Computed values

| Crystal | Symmetry | Theory | Cell volume per atom [Å3/atom] | experimental value |
|---|---|---|---|---|
| ordered Sr0.5Ca0.5Tl3 | P4/mmm | DFT-r2SCAN | 29.1 | - |
| BiAsO3 | Cc | r²SCAN+rVV10 | 16.0 | - |
| ZnBeF4 | Cmcm | DFT-r2SCAN | 10.9 | - |
| BaYAgS3 | C2/m | DFT-r2SCAN | 24.8 | - |
| YCdTe | P4/nmm | DFT-r2SCAN | 27.8 | - |
| Rb3CuSe2 | R-3c | r²SCAN+rVV10 | 37.2 | - |
| Y3Al2 | P4/mbm | DFT-PBEsol | 25.5 | - |
| ScAlO3 | P63/mmc | DFT-r2SCAN | 10.3 | ScAlO3 (Pnma): volume 9.30 Å³/atom (293 K, diffraction) |